Task: estimate the HSE06 hybrid DFT result for InGa5AlP7 (R3m, rhombohedral) (on the lattice of InGa5AlAs7).
Answer: calculated band gap 1.46 eV

Q: What does PET-OMat-S (machine-learned potential) give for Cs4Na2Li2Te3Se (Fmm2, orthorhombic)?
A: The bulk modulus is 14 GPa.

Q: What does DFT-LDA give for cubic Mn2FeGa (remark: doubtful: it includes the strain energy of another functional's geometry)?
A: The formation energy is 0.05 eV/atom.

Q: What does DFT (PBEsol) give for NbMo7C4 (P3m1, trigonal)?
A: The density of states within about 0.4 eV of the Fermi level is 0.448 states/eV per atom, the shear modulus (Hill average) is 154.6 GPa, the Young's modulus (Hill average) is 392.2 GPa, the highest zone-centre vibration of the computed cell is 683.2 cm⁻¹, the energy of mixing from Mo2C and Nb2C in the P-3m1 structure is -18.84 meV/atom and the Poisson's ratio (Hill average) is 0.269.

Q: What does DFT-LDA give for CaGeTe2 (R-3m, rhombohedral) (at 3 GPa)?
A: The calculated smallest direct gap is 1.378 eV.

Q: What does r2SCAN+D3(BJ)-ATM give for Hf3SnO8 (I-42m, tetragonal) (+2.4% biaxial strain in the (001) plane)?
A: The volume is 11.5 Å³/atom.

Q: What does optB88-vdW give for LaLuZrGa2 (I-4m2)?
A: The volume is 24.7 Å³/atom.

Q: What does r2SCAN meta-GGA give for ScSn (Cmcm)?
A: The volume is 23.7 Å³/atom.

Task: estimate the DFT (PBEsol) result for Y2SnN2 (I4/mmm).
Answer: elastic constant C33 137.8 GPa, elastic constant C44 24.58 GPa, Drude plasma energy (mean over directions) 4.248 eV, Drude plasma energy (in the basal plane) 5.063 eV, resistivity times mean free path, ρλ (in the basal plane) 16.89 10⁻¹⁶ Ω m² and resistivity times mean free path, ρλ (along c) 155.5 10⁻¹⁶ Ω m²

Q: What does DFT (PBEsol) give for TiMo3 (Fm-3m, cubic)?
A: The density of states within about 0.2 eV of the Fermi level is 0.778 states/eV per atom, the mean Fermi velocity is 5.731 10⁵ m/s, the Drude plasma energy (mean over directions) is 7.529 eV and the resistivity times mean free path, ρλ (mean over directions) is 6.540 10⁻¹⁶ Ω m².

Task: estimate the OFR2 result for cobalt(II) oxide (P4_2/mmc, tetragonal).
Answer: volume 9.3 Å³/atom
Measurements on CoO (Fm-3m) find a volume of 9.65 Å³/atom (diffraction).

Q: What does GFN1-xTB (tight binding) give for InB3N4 (P-4m2)?
A: The volume is 8.4 Å³/atom.